First-principles data

## Ta2V2WMn in P4mm
PET-OMat-S (machine-learned potential) results
lowest optical phonon frequency at Γ (imaginary shown as negative): 63.90 cm^-1

## Zn2CdMg2O5 in R-3m, No. 166, +1.5% uniaxial strain parallel to [1-100]
PET-MAD-S 1.6 (machine-learned potential) results
strain-induced change in total energy: 1.532 meV/atom
uniaxial stress (tension positive): 3.141 GPa

## CrHfAs2 in P-3m1, +2% biaxial strain in the (0001) plane
HSEsol results
magnetic moment: 0.0 μB/atom

## Cd3SbClI2 in Pm, No. 6
MACE-MPA-0 (machine-learned potential) results
V/N: 41 Å3/atom

## wurtzite manganese(II) telluride
PET-OMat-S (machine-learned potential) results
remark: not the ground state; without LO-TO splitting
top zone-centre optical mode: 175 cm^-1
measured: MnTe (F-43m): highest zone-centre phonon 190 cm⁻¹ (film, 17 K, Raman scattering)

## SnBi2ZnO6 in R3, No. 146
LDA+U results
V/N: 13 Å3/atom

## NiCu2SiO4 in P2/m, No. 10
DFT-r2SCAN results
density ρ: 5.778 g cm⁻³
average nearest-neighbor distance: 1.830 Å
unit cell dimension a: 5.088 Å
b-axis length: 2.800 Å
c-axis length: 5.907 Å
∠(a, c) of the conventional cell: 108.4 °

## CrB-type YGe in Cmcm
WC results
DOS near EF (about ±0.2 eV): 0.513 states/eV per atom
⟨vF⟩: 4.493 10⁵ m/s